Calculated properties

PBE+D3(BJ) gives hexagonal STeW (P6_3mc) a cell volume per atom of 20.4 Å3/atom.
vdW-DF gives a two-dimensional crystal of SSeW (bilayer, parallel stacking, Se over S) a computed band gap of 0.74 eV.
GGA-PBE predicts that monoclinic Bi2Ni3Sn2 (Cm) has a mean density of states in a window of roughly ±0.4 eV centred on E_F of 0.471 states/eV per atom.
PET-OMAD-S (machine-learned potential) gives LaGe2 (P6/mmm) a ΔE_f of -0.67 eV atom⁻¹.
r²SCAN predicts that PbCdSeTe (R3m) has a ΔE_f of -0.54 eV atom⁻¹.
GGA-PBE gives HfTiTaNbN4 (P2) (2 + 2 superlattice) a cell volume per atom of 10.7 Å3/atom.
GGA-PBE predicts that InGaSb2 (P-4m2) (3 + 3 superlattice) has a cell volume per atom of 33.2 Å3/atom.
GGA-PBEsol predicts that NbMo3 (R-3m) has a ΔE_f of -0.08 eV atom⁻¹.
HSE06@PBE predicts that a two-dimensional crystal of MoSe2 (bilayer, one layer rotated by 180°, Se directly above Mo) has a computed smallest direct gap of 2.011 eV.
PBE+D3(BJ) predicts that Pt2SeSTe2 (P3m1) (1 + 1 superlattice) has a mean density of states in a window of roughly ±0.4 eV centred on E_F of 0.297 states/eV per atom.
LDA gives a two-dimensional crystal of Bi2S3 an ionization potential (IP) of 6.58 eV.
PBE+D3(BJ) gives a two-dimensional crystal of ordered In0.5Ga0.5S (bilayer, one layer rotated by 180°, S directly above Ga) a computed band gap of 1.46 eV.
GGA-PBEsol gives Hf3ZrSiCN2 (Pm) (1 + 1 superlattice) a cell volume per atom of 13.4 Å3/atom.
PET-OMat-S (machine-learned potential) predicts that tetragonal Al2Co4TaTi (P4/mmm) (2/2 superlattice) has a ΔE_f of -0.46 eV atom⁻¹.
Measurements on BaO3Ti (Pm-3m) find a volume of 12.89 Å³/atom (diffraction). SevenNet-l3i5 (machine-learned potential) gives cubic perovskite BaO3Ti a cell volume per atom of 13.1 Å3/atom.
r²SCAN+rVV10 predicts that a two-dimensional crystal of BN has a ΔE_f of -1.39 eV atom⁻¹.
PBE+D3(BJ) gives Al3PAs2 (Imm2) (remark: doubtful: it includes the strain energy of another functional's geometry) a ΔE_f of -0.47 eV atom⁻¹.
In experiments on CoTe2 (Pnnm), the volume is 21.60 Å³/atom (diffraction). MACE-MPA-0 (machine-learned potential) predicts that trigonal CoTe2 (P-3m1) has a cell volume per atom of 23.4 Å3/atom.
PW91 gives monoclinic MoReW6 (P2/m) (2/2 superlattice) a mean density of states in a window of roughly ±0.4 eV centred on E_F of 0.622 states/eV per atom.
LDA predicts that a sheet of VSSe (two layers, turned 180°, Se over Se) has a net magnetization of 0.00 μB/atom.
PBE+D3(BJ) gives ZnSnO2 (P4/nmm) (2 + 2 superlattice) a direction-averaged hole mass m_h (harmonic mean) of 0.671 mₑ.
GGA-PBEsol predicts that monoclinic Ag2InSn (P2/c) (2/2 superlattice) has an average distance from In to its 12 nearest neighbors of 3.083 Å and an average distance from Sn to its 12 nearest neighbors of 3.104 Å.
PBE+D3(BJ) predicts that a two-dimensional crystal of S2W has an EA of 3.77 eV.
GFN1-xTB (tight binding) predicts that orthorhombic ordered Si0.5Ge0.5 (Pmma) (4/4 superlattice) has a cell volume per atom of 23.0 Å3/atom.